Compound & Symmetry & System & Theory & Remark & Formation energy from the elements [eV per atom] & measured \\
\hline
TlI & Cmcm & - & rev-vdW-DF2 & - & -0.9 & formation enthalpy = -123.9 kJ/mol, or -0.6421 eV/atom (298 K) \\
HfGeO$_4$ & P2$_1$2$_1$2 & - & DFT (PBE) & doubtful: it includes the strain energy of another functional's geometry & -2.5 & - \\
vacancy-ordered double perovskite Cs2SnBr6 & Fm-3m & - & DFT (PBEsol) & - & -1.4 & - \\
ordered Sn$_{1.5}$Ge$_{1.5}$N$_4$ & R-3m & - & SevenNet-0 (machine-learned potential) & - & 0.1 & - \\
BaSc$_2$SnO$_6$ & P4/mmm & - & MACE-MPA-0 (machine-learned potential) & - & -2.5 & - \\
NaPbFe$_2$F$_9$ & C2/c & - & PBE+U & - & -2.7 & - \\
ordered Ge$_{0.5}$Si$_{0.5}$O$_2$ & Cmmm & - & r2SCAN meta-GGA & - & -2.4 & - \\
Al$_2$NP & P3m1 & - & PET-OMat-S (machine-learned potential) & - & -0.7 & - \\
L12 Pt$_3$Ga & - & - & DFT (PBEsol) & - & -0.5 & formation enthalpy = -165 kJ/mol, or -0.428 eV/atom (powder, direct synthesis calorimetry at 1373 K) \\
InBGaAl$_2$As$_5$ & R3m & - & r2SCAN meta-GGA & - & -0.3 & - \\
PbGeBr$_2$I$_2$ & R-3m & - & rev-vdW-DF2 & - & -0.8 & - \\
wurtzite SnC & - & hexagonal wurtzite as starting point & r2SCAN+rVV10 & - & 0.7 & - \\
Hg3S2Se & P3m1 & - & DFT (PBE) & - & -0.2 & - \\
PbSnSb$_2$ & R3m & - & PBE+D3 & - & 0.1 & - \\
Co$_4$B$_3$ & C2/c & - & DFT (PBE) & - & -0.3 & - \\
ordered Si$_{0.75}$Ge$_{0.25}$O$_2$ & C2/m & - & vdW-DF2 & - & -2.3 & - \\
FeB-type TiSi & Pnma & - & PET-OMAD-S (machine-learned potential) & - & -0.9 & formation enthalpy = -0.85 eV/atom (298 K) \\
Hg$_2$Re$_2$O$_7$ & Fd-3m & - & DFT (PBE) & doubtful: it includes the strain energy of another functional's geometry & -1.1 & - \\
Cd$_2$BiI & - & 2D sheet & PET-OMat-S (machine-learned potential) & - & -0.2 & - \\
Nb$_2$CoInS$_2$ & Pm & - & DFT (PBE) & - & -0.5 & - \\
SnBiSbS$_4$ & I-4m2 & - & PET-MAD-S 1.6 (machine-learned potential) & - & -0.3 & - \\
CoPt$_7$Ni$_6$ & C2/m & - & MACE-MPA-0 (machine-learned potential) & - & -0.1 & - \\
AgGaAsCl & I212121 & - & MACE-MPA-0 (machine-learned potential) & - & -0.3 & - \\
Sn4S5TeSe2 & Cm & - & PET-MAD-S 1.6 (machine-learned potential) & - & -0.4 & - \\
InB2As3 & P-3m1 & - & MACE-MPA-0 (machine-learned potential) & doubtful: it includes the strain energy of another functional's geometry & 0.2 & - \\
Ga$_3$BSb$_4$ & P3m1 & - & PET-MAD-S 1.6 (machine-learned potential) & - & 0.0 & - \\
Ni$_4$Co$_4$CN & P4/mmm & - & MACE-MPA-0 (machine-learned potential) & - & 0.1 & - \\
Hf3TiAlSi3 & Pm & - & PW91 & doubtful: it includes the strain energy of another functional's geometry & -0.7 & - \\
Hf3ZrMo8 & R3m & - & PET-OMAD-S (machine-learned potential) & - & -0.2 & - \\
Cd$_3$Hg$_3$Se$_2$Te$_4$ & P3m1 & - & PBEsol+D3(BJ) & doubtful: it includes the strain energy of another functional's geometry & -0.2 & - \\
SiMoTa2O8 & P-4m2 & - & DFT (PBE) & - & -2.0 & - \\
Ba2Ir2N3F3 & Fmm2 & - & DFT (PBE) & - & -1.3 & - \\